Formula, Space group, Case, expt., Theory, Remark, Highest optical phonon frequency at Γ [cm⁻¹]
RbInClBr, P4mm, -, -, GGA-PBEsol, without LO-TO splitting, 133
SnGeO4, "Cmmm, no. 65", -1.5% (010) biaxial strain, -, GGA-PBE, without LO-TO splitting, 778
magnesium mercury zinc oxide MgHgZn2O4, "Cm, no. 8", -, -, MACE-MPA-0 (machine-learned potential), without LO-TO splitting, 497
indium gallium arsenide In2GaAs3, "P3m1, no. 156", cell parameters taken from In2GaP3, -, GGA-PBEsol, without LO-TO splitting, 283
wurtzite GaN, P63mc, "+3.6% biaxial strain in the (11-20) plane, other dimensions held", "unstrained GaN (P63mc): highest zone-centre phonon 692 cm⁻¹ (300 K, inelastic x-ray scattering)", GGA-PBEsol, without LO-TO splitting, 609
wurtzite SiGe, P63mc, -2.4% biaxial strain in the (11-20) plane, "Si0.5Ge0.5 (diamond-type random alloy, Fd-3m): highest zone-centre phonon 490 cm⁻¹ (film, 300 K, Raman scattering)", GGA-PBEsol, without LO-TO splitting, 426
scandium gallium nitride ScGaN2, "R-3m, no. 166", cell parameters taken from ScAlN2, -, PET-OMAD-S (machine-learned potential), without LO-TO splitting, 662
manganese platinum cobalt boride MnPt2CoB2, "Cm, no. 8", -, -, PET-OMat-S (machine-learned potential), without LO-TO splitting, 515
lead hafnium zirconium oxide Pb2HfZrO6, "P4/mmm, no. 123", -, -, SevenNet-l3i5 (machine-learned potential), without LO-TO splitting, 778
potassium niobium sulfide KNbS3, "R3m, no. 160", -, -, MACE-MPA-0+D3(BJ) (machine-learned potential), without LO-TO splitting, 373
indium antimonide InSb, -, -, "highest zone-centre phonon 179.6 cm⁻¹ (zincblende, 300 K, polarized micro-Raman)", MACE-MPA-0 (machine-learned potential), without LO-TO splitting, 171
Ag-Au-In compound Ag2AuIn, "Fm-3m, no. 225", -, -, PET-OMat-S (machine-learned potential), without LO-TO splitting, 129
Lu-Nb-Mo compound LuNbMo4, "F-43m, no. 216", -, -, PET-OMat-S (machine-learned potential), without LO-TO splitting, 328
BaBrI, "F-43m, no. 216", cell parameters taken from BaClI, -, PBE+D3, without LO-TO splitting, 103
GaAl3Sb2As2, "Pm, no. 6", uniaxial strain ε = -1% along [010], -, PET-OMat-S (machine-learned potential), without LO-TO splitting, 338
KSrCO3F, "P-6m2, no. 187", uniaxial strain ε = +4.5% along [0001], -, GGA-PBEsol, without LO-TO splitting, 1431